Calculated properties

Formula & Symmetry & System & Theory & Remark & Result & measured \\
\hline
MgMo3O6 (magnesium molybdenum oxide) & Pc & - & r2SCAN+U & - & atomic volume 12 Å³/atom & - \\
MnGeSiO6 & Pmn21 & - & r2SCAN+U & - & E(lowest collinear) − E(spin spiral) 0.5 meV per magnetic atom; spin-spiral rotation angle per unit length 215 ° per nm; pitch length of the magnetic spiral 17 angstrom; deviation from collinearity of the nearest mutually rotated spins in the spin spiral 60 ° & - \\
Na4WO5 (sodium tungsten oxide) & P-1 & - & r2SCAN & - & calculated density 5.02 g/cm3; E_compound − E_competing phases -131 meV atom⁻¹; cohesive energy Ec 4.82 eV/atom & - \\
ordered Ba0.5Sr0.5TcO3 & P63/mmc & - & HSE06 & - & calculated bandgap 2.8 eV & - \\
C13Sb2H2Br6 & P-1 & (013) face & r2SCAN+rVV10 & - & specific surface energy 0.1 J/m2 & - \\
Nb-V-Mn compound NbVMn4 & F-43m & - & r2SCAN & - & calculated density 7.29 g/cm3; E_compound − E_competing phases 148 meV atom⁻¹; cohesive energy Ec 3.95 eV/atom; density of states at the Fermi level 0.71 per eV per atom & - \\
chalcopyrite GaAgS2 & I-42d & - & HSE06 & - & calculated min. direct gap 2.25 eV & band gap = 2.7 eV (77 K, photoluminescence excitation) \\
ZrSnW2N6 & P1 & - & r2SCAN+rVV10 & - & atomic volume 12 Å³/atom & - \\
Au2GeMoO6 & P3 & - & r2SCAN & - & calculated density 8.65 g/cm3; E_compound − E_competing phases 121 meV atom⁻¹; cohesive energy Ec 4.62 eV/atom; density of states at the Fermi level 0.17 per eV per atom & - \\
Si4C3NF & Pnma & (100) face & r2SCAN & - & specific surface energy 0.0 J/m2 & - \\
CuCoVO4 (copper cobalt vanadium oxide) & Cmcm & - & r2SCAN+U+rVV10 & - & elastic shear modulus 49 GPa; modulus of elasticity 132 GPa & - \\
Ba4Sb2Se & I-42d & (211) surface & r2SCAN+rVV10 & perhaps lowered by a distortion & specific surface energy 0.6 J/m2 & - \\